DFT results

At the r2SCAN level, Co1 Ga1 Ir1 Sc1 (F-43m, cubic) shows a unit cell dimension a of 6.090 angstrom, a D_calc of 10.76 g/cm^3 and a mean nearest-neighbour (NN) spacing of 2.637 angstrom.
According to r2SCAN, Cu2 Mn1 Pt1 (I4/mmm, tetragonal) (uniaxially strained by +1.5% along [110]) has a unit cell dimension a of 3.768 angstrom, a c of 7.495 angstrom, a D_calc of 11.77 g/cm^3, a mean nearest-neighbour (NN) spacing of 2.645 angstrom, a shortest center-to-vertex distance in the Cu coordination polyhedron of 2.645 angstrom and a maximum first-shell Cu–neighbour separation r_max of 2.684 angstrom.
According to r2SCAN, Ba1 Hg1 K1 Sb1 (F-43m, cubic) has a unit cell dimension a of 8.319 angstrom, a D_calc of 5.755 g/cm^3 and a mean nearest-neighbour (NN) spacing of 3.602 angstrom.
At the HSE06 level, tetragonal strontium titanate shows a unit cell dimension a of 5.504 angstrom, a c of 7.795 angstrom, a D_calc of 5.160 g/cm^3, a mean nearest-neighbour (NN) spacing of 2.097 angstrom, a shortest center-to-vertex distance in the Ti coordination polyhedron of 1.948 angstrom and a maximum first-shell Ti–neighbour separation r_max of 1.949 angstrom. Measurements on it find a = 5.511, c = 7.796 Å (diffraction). Measurements on SrTiO3 (tausonite, cubic perovskite, Pm-3m) find a density of 5.12 g/cm³.
According to r2SCAN, PNO (I212121) (-3% biaxial strain in the (010) plane) has a unit cell dimension a of 4.308 angstrom, a lattice parameter b of 4.781 angstrom, a c of 6.805 angstrom, a D_calc of 2.890 g/cm^3, a mean nearest-neighbour (NN) spacing of 1.567 angstrom and a shortest center-to-vertex distance in the N coordination polyhedron of 1.559 angstrom.
At the PBEsol level, Bi2 K2 Pb1 Sn1 (P3m1, trigonal) shows a unit cell dimension a of 4.542 angstrom, a c of 12.88 angstrom, a D_calc of 5.934 g/cm^3 and a mean nearest-neighbour (NN) spacing of 3.200 angstrom.
At the r2SCAN level, In1 Sr4 Zn1 (P4/mmm, tetragonal) (uniaxially strained by -2.4% along [001]) shows a unit cell dimension a of 4.036 angstrom, a c of 14.22 angstrom, a D_calc of 3.804 g/cm^3, a mean nearest-neighbour (NN) spacing of 3.427 angstrom, a shortest center-to-vertex distance in the Zn coordination polyhedron of 3.382 angstrom and a maximum first-shell Zn–neighbour separation r_max of 3.382 angstrom.
At the r2SCAN level, Zr2Si (I4/mcm) shows a unit cell dimension a of 6.628 angstrom, a c of 5.299 angstrom, a D_calc of 6.007 g/cm^3 and a mean nearest-neighbour (NN) spacing of 2.768 angstrom. As measured, it has a = 6.609, c = 5.298 Å (C16) and a density of 5.96 g/cm³ (C16, calculated from X-ray cell).
At the r2SCAN level, Hf1 Mg1 N4 Ti1 Zn1 (P2/m, monoclinic) (+1.2% (001) biaxial strain) shows a unit cell dimension a of 5.375 angstrom, a lattice parameter b of 3.149 angstrom, a c of 5.366 angstrom, a D_calc of 7.228 g/cm^3, a mean nearest-neighbour (NN) spacing of 2.155 angstrom and a shortest center-to-vertex distance in the Hf coordination polyhedron of 2.180 angstrom.
According to r2SCAN, Hf1 O8 Pb1 Zr2 (I-42m, tetragonal) has a unit cell dimension a of 5.136 angstrom, a c of 10.62 angstrom, a D_calc of 8.251 g/cm^3, a mean nearest-neighbour (NN) spacing of 2.080 angstrom, a shortest center-to-vertex distance in the O coordination polyhedron of 2.076 angstrom and a maximum first-shell O–neighbour separation r_max of 2.103 angstrom.
According to r2SCAN, Bi1 Li1 O6 Sc2 (R3, rhombohedral) (at 8 GPa) has a unit cell dimension a of 5.284 angstrom, a c of 14.14 angstrom, a D_calc of 5.857 g/cm^3, a mean nearest-neighbour (NN) spacing of 2.038 angstrom and a Li-site bond length averaged over the 6 nearest neighbours of 2.156 angstrom.
At the r2SCAN level, Ag1 Ca1 Se4 Sr1 Y1 (P2/m, monoclinic) (-1.6% (001) biaxial strain) shows a unit cell dimension a of 7.092 angstrom, a lattice parameter b of 4.142 angstrom, a c of 7.448 angstrom, a D_calc of 5.139 g/cm^3, a mean nearest-neighbour (NN) spacing of 2.900 angstrom and a shortest center-to-vertex distance in the Se coordination polyhedron of 2.848 angstrom.
At the r2SCAN level, Ba1 Ir2 Ni1 (R3m, rhombohedral) shows a unit cell dimension a of 4.331 angstrom, a c of 16.66 angstrom, a D_calc of 10.68 g/cm^3 and a mean nearest-neighbour (NN) spacing of 2.615 angstrom.
According to HSE06, 4H-germanium (uniaxially strained by -1.6% along [11-20]) has a unit cell dimension a of 4.008 angstrom, a c of 13.19 angstrom, a D_calc of 5.314 g/cm^3, a mean nearest-neighbour (NN) spacing of 2.444 angstrom, a shortest center-to-vertex distance in the Ge coordination polyhedron of 2.444 angstrom and a maximum first-shell Ge–neighbour separation r_max of 2.475 angstrom. Measurements on unstrained Ge (4-layer polytype, P63/mmc) find a = 3.99, c = 13.107 Å (powder X-ray diffraction refinement). Measurements on unstrained Ge (diamond cubic, Fd-3m) find a density of 5.36 g/cm³.
According to r²SCAN+rVV10, 2H-tungsten diselenide (P6_3/mmc, hexagonal) (+3% (0001) biaxial strain) has a unit cell dimension a of 3.399 angstrom, a c of 12.98 angstrom, a D_calc of 8.743 g/cm^3, a mean nearest-neighbour (NN) spacing of 2.552 angstrom, a shortest center-to-vertex distance in the Se coordination polyhedron of 2.552 angstrom and a maximum first-shell Se–neighbour separation r_max of 2.552 angstrom. Experimentally, unstrained WSe2 (2H hexagonal, P63/mmc) has a = 3.282, c = 12.96 Å (quoted from earlier work). Experimentally, unstrained WSe2 (hexagonal, P63/mmc) has a density of 9 g/cm³.
According to r2SCAN, Mo1 N1 Nb1 (P4/nmm, tetragonal) has a unit cell dimension a of 3.090 angstrom, a c of 7.800 angstrom, a D_calc of 9.045 g/cm^3 and a mean nearest-neighbour (NN) spacing of 2.168 angstrom. Measurements on it find a = 3.095, c = 7.799 Å.